When GaScYN3 (P3m1) is calculated with DFT-LDA, the me* is 0.36 m₀.
We ran WC on RuTiCN (P63mc) and found that its DOS near EF (about ±0.2 eV) is 0.438 states/eV per atom.
We ran DFT (PBEsol) on Sc2YLaO6 (P-3m1) (+5.4% shear strain between [11-20] and [0001]) and found that its total energy per atom referenced to zero strain is 10.46 meV per atom and its shearing stress is 4.417 GPa.
We ran r2SCAN meta-GGA on Si6C5Ge (Cm) and found that its DOS near EF (about ±0.4 eV) is 0.079 states/eV per atom.
When MoWS3Se (P3m1) (at 3 GPa) is calculated with PBE+D3(BJ), the volumetric change is -4.573 %.
When Co3FeB4 (Pm) is calculated with DFT (PBE), the DOS near EF (about ±0.2 eV) is 0.498 states/eV per atom, the spin polarization around the Fermi energy is -46.93 % and the largest on-site spin moment is 1.024 μB.
We ran PBEsol+U on Ti2BaCaO6 (P4/mmm) and found that its V/N is 12 Å³ per atom.
When NaRbHI (P4mm) is calculated with r2SCAN meta-GGA, the computed energy band gap is 3.8 eV.
When L10 NiFe (P4/mmm) (+3% biaxial strain in the (100) plane) is calculated with r2SCAN meta-GGA, the magnetic moment is 1.7 μB/atom. Experimentally, unstrained NiFe (alloy, Fm-3m) has a saturation moment per atom of 1.64 μB (magnetic induction).
When In2CS (R3m) (+2% biaxial strain in the (0001) plane) is calculated with DFT (PBEsol), the total energy per atom referenced to zero strain is 8.512 meV per atom and the average in-plane normal stress (+ tensile, − compressive) is 3.282 GPa.
We ran DFT-LDA on MoMg2N2Br (P-6m2) (on the lattice of Mg2MoN2Cl) (remark: doubtful) and found that its DOS near EF (about ±0.2 eV) is 0.369 states/eV per atom.
We ran PBEsol+D3(BJ) on AuCuSn (I4/mmm) and found that its heat of formation is -0.2 eV per atom.
When ordered WS0.5Se1.5 (P-6m2) (-1% uniaxial strain along [11-20]) is calculated with GFN1-xTB (tight binding), the V/N is 18 Å³ per atom.
When SrAl2TiO6 (R32) is calculated with SevenNet-0 (machine-learned potential), the lowest optical phonon frequency at Γ (imaginary shown as negative) is -310.4 cm-1.
When copper (Fm-3m) is calculated with DFT (PBE), the calculated density is 8.905 g/cm3, the average nearest-neighbour interatomic distance is 2.559 Å and the mean bond length between the Cu site and its 12 nearest neighbours is 2.559 Å. Measurements on it find a density of 8900 kg/m³ (300 K).
We ran PW91 on Pd4Au (R-3m) and found that its V/N is 16 Å³ per atom.